Task: estimate the GGA-PBEsol result for tetragonal ZnCu3 (#123).
Answer: phonon-limited in-plane resistivity ρ_ab at 300 K 2.910 uOhm cm, c-axis electron-phonon resistivity at 300 K 2.908 uOhm cm, λ_e-ph 0.188 and electron mean free path (EMFP) at 300 K 25.67 nm

Task: estimate the PET-MAD-S 1.6 (machine-learned potential) result for rhombohedral Pt4S7Te (#160) (on the lattice of Mo4S7Te) (remark: without LO-TO splitting).
Answer: maximum zone-center phonon frequency (no LO-TO splitting) 371 cm-1

Task: estimate the WC result for cubic Nb2SrBaO6 (#225).
Answer: D(E) averaged from about 0.4 eV below to about 0.4 eV above E_F 0.248 states/eV per atom

Q: What does r²SCAN give for cubic CsAsN2 (#227) (remark: doubtful)?
A: The direction-averaged hole mass m_h (harmonic mean) is 0.988 m0.

Task: estimate the GGA-PBEsol result for triclinic Na2AsPS4 (#1).
Answer: total (electronic + ionic) dielectric constant 8.6

Task: estimate the r²SCAN result for tetragonal TiSrN2 (#122).
Answer: mean clamped-ion dielectric constant 6.359, orientationally averaged refractive index in the long-wavelength limit 2.522 and optical birefringence (extraordinary minus ordinary) -0.103

Q: What does GFN1-xTB (tight binding) give for trigonal SnNb3S7Se (#156) (remark: doubtful: it relaxed to a cell whose proportions differ from the given one's by over 8%)?
A: The D(E) averaged from about 0.4 eV below to about 0.4 eV above E_F is 0.878 states/eV per atom.

Q: What does OFR2 give for orthorhombic MoTiSiGe (#25)?
A: The mean atomic volume is 15.2 Å3/atom.

Q: What does DFT-LDA give for TaTiGeSi3 (C2)?
A: The mean atomic volume is 14.2 Å3/atom.

Q: What does r2SCAN+D3(BJ) give for Mg2V2O7 (C2/m)?
A: The total (electronic + ionic) dielectric constant is 39.1.
When Mg2V2O7 (P-1) is measured, the static permittivity is 10.5 (polycrystal, microwave dielectric measurement).

Task: estimate the HSE result for tetragonal Au2Ti (#139).
Answer: ΔE_f -0.46 eV atom⁻¹

Q: What does HSE give for A15 Nb3Sn (Pm-3n) (-0.8% uniaxial strain along [001])?
A: The calculated bandgap is 0.00 eV.
When unstrained Nb3Sn (A15, Pm-3n) is measured, the band gap is 0 eV (a metal, no gap).

Task: estimate the PET-OMat-S+D3(BJ) (machine-learned potential) result for cubic AuBa2Sb (#225) (+1.5% biaxial strain in the (001) plane).
Answer: E(ε) − E(0) 3.350 meV/atom and average of the two in-plane principal stresses (tension taken as positive) 1.026 GPa

Task: estimate the DFT-LDA result for cubic La4Se3S (#221).
Answer: compression modulus 86 GPa

Q: What does GGA-PBEsol give for rhombohedral Zn3Cd2MgO6 (#146)?
A: The effective mass of electrons is 0.13 m0.

Task: estimate the r²SCAN result for tetragonal NbCs2F4 (#139).
Answer: D(E) averaged from about 0.4 eV below to about 0.4 eV above E_F 0.763 states/eV per atom and frequency of the highest optical mode at Γ in the computed cell 453.4 cm-1